Calculations on Pr3Ga3Ge2O10S3 in No. 190 (with r2SCAN cell and atomic positions) with G0W0@HSE06 (remark: 4f levels left out) yield a calculated E_gap of 5.64 eV.
Calculations on K2CuGa3Se6 in C2/c with DFT-r2SCAN yield a calculated E_gap of 1.58 eV.
With RPBE, we obtain for triniobium octabromide in No. 166 (remark: it relaxed far from the starting structure) a calculated E_gap of 0.36 eV. In experiments on it, the optical gap is 0.37 eV (layer-dimerized low-temperature phase, single crystal, FTIR transmission spectroscopy).
Calculations on T′-neodymium cuprate in No. 139 with BLYP (remark: 4f levels left out) yield a calculated E_gap of 0.00 eV.
Calculations on Sr-åkermanite (Sr2MgSi2O7) in P-421m (on the r2SCAN structure) with an optimally tuned hybrid with spin-orbit coupling yield a calculated E_gap of 8.17 eV. In experiments on it, the optical gap is 7.0 eV (roughly, between 10 K and room temperature, from the excitation spectra of Eu²⁺).
With PBE0, we obtain for monoclinic copper germanium sulfide in No. 9 (with r2SCAN cell and atomic positions) a calculated E_gap of 1.84 eV. Experiment gives it a band gap of 1.59 eV (exciton photoluminescence).
With G0W0@r²SCAN, we obtain for Ba3Er2P4S16 in Pbcn (on the r2SCAN structure) (remark: 4f levels left out) a calculated E_gap of 4.15 eV.
Calculations on rhombohedral cesium germanium bromide in No. 160 (geometry from r2SCAN plus rVV10 nonlocal correlation) with r²SCAN with spin-orbit coupling yield a calculated E_gap of 1.17 eV.
With HSEsol, we obtain for cadmium orthosilicate in No. 70 a calculated E_gap of 3.24 eV.
With PBEsol with ACBN0's U's, we obtain for antifluorite magnesium plumbide (with r2SCAN cell and atomic positions) (remark: with no U on a p shell) a calculated E_gap of 0.00 eV.
With B3LYP, we obtain for CuCd(SeO3)2 in P21/c (on the r2SCAN structure) a calculated E_gap of 3.96 eV.
With DFT-HSE06, we obtain for Tl4Nb2S11 in No. 2 (geometry from r2SCAN plus rVV10 nonlocal correlation) a calculated E_gap of 1.85 eV.
Calculations on hauerite (manganese disulfide) with r²SCAN0 yield a calculated E_gap of 3.44 eV. Experiment gives it a band gap of 2.0 eV (approximate value quoted from Zhou et al.).
With HSE06, corrected for spin-orbit coupling, we obtain for berndtite (tin disulfide) in No. 164 a calculated E_gap of 2.50 eV. As measured, it has a band gap of 2.48 eV (2H polytype, hexagonal layered, single crystal, 0 K, FTIR optical absorption).
Calculations on rock-salt ytterbium monoselenide (geometry from r2SCAN plus rVV10 nonlocal correlation) with mBJ yield a calculated E_gap of 0.00 eV. In experiments on it, the optical gap is 1.5 eV (optical absorption).
With BEEF-vdW, we obtain for 1T-titanium ditelluride in No. 164 a calculated E_gap of 0.00 eV. As measured, it has a band gap of 0 eV (metallic, no gap).
With optB86b-vdW, we obtain for Ba3Zr2S7 in P42/mnm a calculated E_gap of 0.80 eV. When Ba3Zr2S7 (P42/mnm) is measured, the band gap is 1.28 eV (single crystal, 295 K, photoluminescence peak).
With r²SCAN+rVV10, corrected for spin-orbit coupling, we obtain for Cu2CoSnS4 in I-42m a calculated E_gap of 0.65 eV.
With B3LYP, we obtain for gamma-tungsten trioxide a calculated E_gap of 3.03 eV. Measurements on it find a band gap of 2.6 eV (n-type).
With G0W0@r²SCAN, we obtain for Sr2SnS3F2 in No. 62 (with r2SCAN cell and atomic positions) a calculated E_gap of 3.94 eV. In experiments on Sr2SnS3F2 (orthorhombic), the band gap is 3.06 eV.
With HSE06+D3, we obtain for InCl3 in C2/m a calculated E_gap of 5.00 eV.
With AM05, we obtain for demicheleite-(Br) (bismuth sulfobromide) in No. 62 (remark: it relaxed far from the starting structure) a calculated E_gap of 1.76 eV. As measured, it has a band gap of 1.95 eV (experimental value quoted from Springer Materials).
With HSE06 with spin-orbit coupling, we obtain for Tl4Ta2S11 in No. 2 (geometry from r2SCAN plus rVV10 nonlocal correlation) a calculated E_gap of 2.08 eV.
With r²SCANh, we obtain for B3 beryllium selenide (with r2SCAN cell and atomic positions) a calculated E_gap of 3.65 eV. Experiment gives it a band gap of 4.2 eV.